Measurements on MoO3 (Pnma) find an electron affinity of 6.4 eV. When a sheet of MoO3-II (space group P21/m) (2 layers) is calculated with HSE06@PBE, the E_vac − E_CBM is 6.30 eV.

When Pb₂TeS (space group P4/mmm) is calculated with PET-OMAD-S (machine-learned potential), the average volume per atom is 30.0 A^3/atom.

We ran PBEsol on a CoNiCu(112̄0) slab (space group P3m1) (4.9 Å thick film) and found that its work function is 4.53 eV.

We ran PBE+D3(BJ) on an In₅P₂As₂Sb(100) slab (space group Imm2) (8.7 Å thick film) and found that its VBM depth below vacuum is 4.86 eV.

We ran r²SCAN on the (010) surface of BiSeI (space group Pnma) (4.2 Å film) and found that its specific surface energy is 0.19 J m⁻².

We ran CHGNet 0.3.0+D3(BJ) (machine-learned potential) on a HZO(010) slab (space group P2₁/m) (5.4 Å thick film) and found that its specific surface energy is 1.65 J m⁻².

We ran PBE on V_Si⁰ in beta-silicon nitride (space group P6₃/m) (supercell of 28 atoms) and found that its avg. 1NN radial relaxation around the defect (+ outward, − inward) is 0.134 Å and its maximum change in position of a host atom is 0.202 Å.

When CdZn₄S₄Se (space group R3m) is calculated with PBEsol (remark: without LO-TO splitting), the highest-frequency Γ mode without LO–TO splitting is 341 cm-1.

We ran vdW-DF-C09 on Sn_Ta in Li₂TaNbO₆ (space group R3̄) (on 1 of 4 sublattice sites) (remark: doubtful: it includes the strain energy of another functional's geometry) and found that its ΔE_sub is 7.31 eV.

We ran LAK on Sr₂CaAsBr₃ (space group P4/mmm) and found that its average volume per atom is 33.9 A^3/atom.

When BaSr₃Cl₈ (space group Pm3̄m) is calculated with LDA, the harmonic average of the effective mass of holes over crystal directions is 0.962 m_e, the modulus of rigidity (Hill average) is 15.12 GPa, the VRH-averaged elastic modulus E is 40.69 GPa, the highest zone-center phonon frequency of the computed cell is 218.5 cm-1, the energy of mixing ΔE_mix (reference states: SrCl₂ and BaCl₂, both in space group Fm3̄m) is 5.929 meV per atom and the Poisson's ratio νH in the Hill approximation is 0.345.

When a nanosheet of Janus SnSSe (1L) is calculated with LDA (remark: doubtful), the E_vac − E_CBM is 5.29 eV.

As measured, BN (hexagonal (layered), P63/mmc) has a smallest direct gap of 6.42 eV (film, 300 K, photocurrent excitation spectroscopy). When a c-boron nitride(110) slab (5.1 Å thick film) is calculated with non-SCC DFTB+LJ (tight binding), the calculated lowest direct bandgap is 4.829 eV.

When a Hg₆SeTe₅(010) slab (space group Cm) (13.7 Å thick film) is calculated with PBE+D3 (remark: doubtful: it includes the strain energy of another functional's geometry), the specific surface energy is 0.25 J m⁻².

We ran AM05 on a HgZn₄Se₄Te(100) slab (space group Imm2) (4.2 Å thick film) (remark: doubtful: it includes the strain energy of another functional's geometry) and found that its specific surface energy is 0.26 J m⁻².

As measured, SiC (6H, P63mc) has an electron affinity of 3.45 eV. When a silicon carbide(100) slab (space group Pmma) (9.0 Å thick film) is calculated with PBEsol+D3, the E_vac − E_CBM is 4.16 eV.